{"compound": "Hf2V", "space_group": "P-3m1", "system": "-1% biaxial strain in the (0001) plane", "method": "PBE", "cell parameter a [Å]": 3.112, "cell parameter along the c axis [Å]": 13.92, "density [g/cm³]": 11.60, "mean nearest-neighbor separation [Å]": 2.804, "distance from hafnium to the closest atom in its first coordination shell [Å]": 2.851, "maximum first-shell bond length around hafnium [Å]": 3.196}
{"compound": "La2NiSiTe6", "space_group": "P4/mmm", "system": "at 5 GPa", "method": "PBEsol", "cell parameter a [Å]": 5.064, "cell parameter along the c axis [Å]": 10.02, "density [g/cm³]": 7.305, "mean nearest-neighbor separation [Å]": 2.687, "average distance from the Te site to its 2 nearest neighbors [Å]": 2.523}
{"compound": "Au2Cu", "space_group": "P63/mmc", "method": "PBEsol", "cell parameter a [Å]": 4.433, "cell parameter along the c axis [Å]": 5.401, "density [g/cm³]": 16.52, "mean nearest-neighbor separation [Å]": 2.607}
{"compound": "Ge5SiSn2", "space_group": "C2", "method": "PBEsol", "cell parameter a [Å]": 8.308, "lattice parameter b [Å]": 11.63, "cell parameter along the c axis [Å]": 5.877, "density [g/cm³]": 5.198, "mean nearest-neighbor separation [Å]": 2.479}
{"compound": "BaBiPd2Sb", "space_group": "Pmm2", "system": "+2.4% biaxial strain in the (001) plane", "method": "PBE", "cell parameter a [Å]": 4.985, "lattice parameter b [Å]": 4.995, "cell parameter along the c axis [Å]": 10.68, "density [g/cm³]": 8.502, "mean nearest-neighbor separation [Å]": 2.934, "distance from palladium to the closest atom in its first coordination shell [Å]": 2.714}
{"compound": "Al2BaHfO6", "space_group": "R32", "system": "at 4.5 GPa", "method": "PBE", "cell parameter a [Å]": 5.351, "cell parameter along the c axis [Å]": 13.14, "density [g/cm³]": 7.118, "mean nearest-neighbor separation [Å]": 1.998, "average distance from the Hf site to its 3 nearest neighbors [Å]": 2.054}
{"compound": "S2Sb2Te", "space_group": "I4/mmm", "system": "at 3 GPa", "method": "r²SCAN", "cell parameter a [Å]": 4.441, "cell parameter along the c axis [Å]": 12.35, "density [g/cm³]": 5.934, "mean nearest-neighbor separation [Å]": 2.820, "distance from tellurium to the closest atom in its first coordination shell [Å]": 3.556, "maximum first-shell bond length around tellurium [Å]": 3.803}
{"compound": "CV4", "space_group": "Pm-3m", "method": "PBE", "cell parameter a [Å]": 3.969, "density [g/cm³]": 5.730, "mean nearest-neighbor separation [Å]": 2.149}
{"compound": "AsGaIn7Sb7", "space_group": "R3m", "system": "+2.4% uniaxial strain along [0001]", "method": "PBE", "cell parameter a [Å]": 4.602, "cell parameter along the c axis [Å]": 92.64, "density [g/cm³]": 5.280, "mean nearest-neighbor separation [Å]": 2.816, "distance from gallium to the closest atom in its first coordination shell [Å]": 2.739, "maximum first-shell bond length around gallium [Å]": 2.783}
{"compound": "Cs2CuI6In", "space_group": "Fm-3m", "system": "at 1 GPa", "method": "PBE", "cell parameter a [Å]": 11.61, "density [g/cm³]": 5.119, "mean nearest-neighbor separation [Å]": 3.089, "distance from copper to the closest atom in its first coordination shell [Å]": 2.812, "maximum first-shell bond length around copper [Å]": 2.812, "volume change [%]": -4.388}
{"compound": "TiMoSi4", "space_group": "F222", "system": "+1% uniaxial strain along [100]", "method": "PBEsol", "cell parameter a [Å]": 4.699, "lattice parameter b [Å]": 8.177, "cell parameter along the c axis [Å]": 8.498, "density [g/cm³]": 5.211, "mean nearest-neighbor separation [Å]": 2.504, "distance from titanium to the closest atom in its first coordination shell [Å]": 2.534}
{"compound": "GaAl2N3", "space_group": "I-4m2", "method": "PBEsol", "cell parameter a [Å]": 3.127, "cell parameter along the c axis [Å]": 13.21, "density [g/cm³]": 4.258, "mean nearest-neighbor separation [Å]": 1.903}
{"compound": "AlGaMn4O7", "space_group": "P63/mmc", "method": "PBE+U", "cell parameter a [Å]": 3.293, "cell parameter along the c axis [Å]": 34.42}
{"compound": "Al2O6PbSr", "space_group": "P4/mmm", "system": "at 3 GPa", "method": "r²SCAN", "cell parameter a [Å]": 3.766, "cell parameter along the c axis [Å]": 7.432, "density [g/cm³]": 7.006, "mean nearest-neighbor separation [Å]": 2.021, "distance from lead to the closest atom in its first coordination shell [Å]": 2.589, "maximum first-shell bond length around lead [Å]": 2.663}
{"compound": "HfN4Nb3", "space_group": "Imm2", "system": "+1% biaxial strain in the (100) plane", "method": "r²SCAN", "cell parameter a [Å]": 2.986, "lattice parameter b [Å]": 11.21, "cell parameter along the c axis [Å]": 5.264, "density [g/cm³]": 9.678, "mean nearest-neighbor separation [Å]": 2.217, "distance from hafnium to the closest atom in its first coordination shell [Å]": 2.249}
{"compound": "germanium monoxide (GeO)", "space_group": "Cmc21", "system": "at 1 GPa", "method": "rev-vdW-DF2", "cell parameter a [Å]": 4.472, "lattice parameter b [Å]": 4.731, "cell parameter along the c axis [Å]": 10.98, "density [g/cm³]": 5.066, "mean nearest-neighbor separation [Å]": 1.956, "distance from oxygen to the closest atom in its first coordination shell [Å]": 1.956}
{"compound": "yttrium oxyorthogermanate (Y2GeO5)", "space_group": "C2/c", "system": "+1.6% biaxial strain in the (001) plane", "observed": "Y2GeO5 (C2/c): b = 6.829 Å (300 K, powder XRD, on the paper's own axes); unstrained Y2GeO5 (phase not stated): density = 4.83 g/cm³", "method": "PBE", "cell parameter a [Å]": 15.17, "lattice parameter b [Å]": 7.031, "cell parameter along the c axis [Å]": 10.50, "density [g/cm³]": 4.633, "mean nearest-neighbor separation [Å]": 1.940, "distance from germanium to the closest atom in its first coordination shell [Å]": 1.766}
{"compound": "tetragonal BTO", "observed": "a = 3.994, c = 4.038 Å (tetragonal, phase stable 263-397 K), density = 6012 kg/m³", "method": "PBE", "cell parameter a [Å]": 3.996, "cell parameter along the c axis [Å]": 4.227, "density [g/cm³]": 5.735, "mean nearest-neighbor separation [Å]": 2.093}
{"compound": "sphalerite-type cadmium telluride", "observed": "a = 6.477 Å (sphalerite, 298 K), density = 5.85 g/cm³ (polycrystal, hot-pressed)", "method": "PBEsol", "cell parameter a [Å]": 6.493, "density [g/cm³]": 5.823, "mean nearest-neighbor separation [Å]": 2.812, "distance from tellurium to the closest atom in its first coordination shell [Å]": 2.812, "maximum first-shell bond length around tellurium [Å]": 2.812}
{"compound": "CN3Nb3Ta", "space_group": "Pmm2", "method": "PBEsol", "cell parameter a [Å]": 2.853, "lattice parameter b [Å]": 2.959, "cell parameter along the c axis [Å]": 10.22, "density [g/cm³]": 9.886, "mean nearest-neighbor separation [Å]": 2.210, "distance from nitrogen to the closest atom in its first coordination shell [Å]": 2.198}
{"compound": "CdMgO6Sn2", "space_group": "R3", "system": "at 16 GPa", "method": "PBE", "cell parameter a [Å]": 5.334, "cell parameter along the c axis [Å]": 13.85, "density [g/cm³]": 6.864, "mean nearest-neighbor separation [Å]": 2.032, "distance from cadmium to the closest atom in its first coordination shell [Å]": 2.159, "maximum first-shell bond length around cadmium [Å]": 2.457}
{"compound": "GeO4Si", "space_group": "Cmmm", "system": "-2.4% uniaxial strain along [001]", "method": "PBEsol", "cell parameter a [Å]": 6.117, "lattice parameter b [Å]": 6.172, "cell parameter along the c axis [Å]": 2.718, "density [g/cm³]": 5.331, "mean nearest-neighbor separation [Å]": 1.801, "distance from germanium to the closest atom in its first coordination shell [Å]": 1.841}
{"compound": "MgZn3SnO6", "space_group": "R3m", "method": "PBE", "cell parameter a [Å]": 3.383, "cell parameter along the c axis [Å]": 40.99, "density [g/cm³]": 5.335, "mean nearest-neighbor separation [Å]": 2.023}
{"compound": "CdGeH2O4", "space_group": "Pm", "system": "-3% biaxial strain in the (001) plane", "method": "PBEsol", "cell parameter a [Å]": 4.438, "lattice parameter b [Å]": 2.949, "cell parameter along the c axis [Å]": 5.259, "density [g/cm³]": 6.059, "mean nearest-neighbor separation [Å]": 1.393, "distance from hydrogen to the closest atom in its first coordination shell [Å]": 1.096}
{"compound": "Cu3Al5", "space_group": "Pm", "system": "-3.6% biaxial strain in the (001) plane", "method": "PBE", "cell parameter a [Å]": 4.415, "lattice parameter b [Å]": 2.693, "cell parameter along the c axis [Å]": 9.754, "density [g/cm³]": 4.777, "mean nearest-neighbor separation [Å]": 2.589, "distance from aluminum to the closest atom in its first coordination shell [Å]": 2.582}
{"compound": "AlGa6O12Sc", "space_group": "P1", "method": "PBE", "cell parameter a [Å]": 6.210, "lattice parameter b [Å]": 6.387, "cell parameter along the c axis [Å]": 6.705, "density [g/cm³]": 5.107, "mean nearest-neighbor separation [Å]": 1.881, "distance from gallium to the closest atom in its first coordination shell [Å]": 1.863}
{"compound": "O8TiV3", "space_group": "P2/m", "method": "r²SCAN", "cell parameter a [Å]": 4.560, "lattice parameter b [Å]": 2.868, "cell parameter along the c axis [Å]": 9.145, "density [g/cm³]": 4.563, "mean nearest-neighbor separation [Å]": 1.907, "cell angle beta (conventional cell) [°]": 90.37}
{"compound": "NbS8W3", "space_group": "P-6m2", "system": "-2.4% biaxial strain in the (0001) plane", "method": "PBE+D3(BJ)", "cell parameter a [Å]": 3.111, "cell parameter along the c axis [Å]": 24.25, "density [g/cm³]": 7.356, "mean nearest-neighbor separation [Å]": 2.406, "distance from niobium to the closest atom in its first coordination shell [Å]": 2.428, "maximum first-shell bond length around niobium [Å]": 2.428}
{"compound": "FO7Sb3", "space_group": "Cmmm", "method": "PBE", "cell parameter a [Å]": 6.507, "lattice parameter b [Å]": 10.98, "cell parameter along the c axis [Å]": 3.832, "density [g/cm³]": 6.018, "mean nearest-neighbor separation [Å]": 1.984, "distance from oxygen to the closest atom in its first coordination shell [Å]": 1.916}
{"compound": "Cl6CuK2Pb", "space_group": "Fm-3m", "system": "at 1 GPa", "method": "r²SCAN", "cell parameter a [Å]": 10.23, "density [g/cm³]": 3.487, "mean nearest-neighbor separation [Å]": 2.675, "distance from copper to the closest atom in its first coordination shell [Å]": 2.399, "maximum first-shell bond length around copper [Å]": 2.399, "volume change [%]": -2.757}
{"compound": "calcite calcium carbonate", "space_group": "R-3c", "system": "at 4 GPa", "observed": "CaCO3 (calcite, R-3c) at ambient pressure: a = 4.99, c = 17.062 Å (powder, precipitated at 80 C, no additive, XRD), density = 2.72 g/cm³", "method": "PBEsol", "cell parameter a [Å]": 4.972, "cell parameter along the c axis [Å]": 16.31, "density [g/cm³]": 2.856, "mean nearest-neighbor separation [Å]": 1.495, "distance from calcium to the closest atom in its first coordination shell [Å]": 2.310, "maximum first-shell bond length around calcium [Å]": 2.310}
{"compound": "Fe2Pt2PdNi3", "space_group": "Pmm2", "system": "-4.5% uniaxial strain along [001]", "method": "PBEsol", "cell parameter a [Å]": 3.701, "lattice parameter b [Å]": 3.771, "cell parameter along the c axis [Å]": 7.100, "density [g/cm³]": 13.15, "mean nearest-neighbor separation [Å]": 2.535, "distance from nickel to the closest atom in its first coordination shell [Å]": 2.511}